First-principles data

SnSi7 (P3m1), (0001) in-plane biaxial strain of +2%, no out-of-plane cell relaxation by DFT (PBEsol) → density of states N(E) averaged over approximately E_F ± 0.2 eV 0.087 states/eV per atom, strain energy 10.77 meV/atom, mean in-plane stress σ_∥ (positive = tensile) 3.799 GPa
Ga2Al3Sb5 (Cm), -4.5% biaxial strain in the (001) plane by PET-OMat-S (machine-learned potential) → mean atomic volume 28.5 Å3/atom
PtTaTe4 (P2/m) by PBE+D3(BJ) → E_form -0.21 eV per atom
GaInPSb (Pm), (001) in-plane biaxial strain of +1.5% by LAK → density of states N(E) averaged over approximately E_F ± 0.2 eV 0.034 states/eV per atom
VS2, nanosheet, +2% in-plane biaxial strain by SevenNet-l3i5+D3(BJ) (machine-learned potential) → softest optical mode frequency at q = 0 (negative if unstable) 187.6 1/cm
Ru (Fm-3m) by rev-vdW-DF2 → mean atomic volume 13.6 Å3/atom; vs experiment: Ru (P63/mmc): volume 13.57 Å³/atom (diffraction)
SnPt5Si (P4/mmm) by DFT-LDA → density of states N(E) averaged over approximately E_F ± 0.2 eV 0.150 states/eV per atom
TaHfVS6 (P3m1) by r2SCAN meta-GGA → density of states N(E) averaged over approximately E_F ± 0.2 eV 0.323 states/eV per atom, near-E_F spin polarization 49.64 %, maximum spin magnetic moment on a single atom 1.294 μB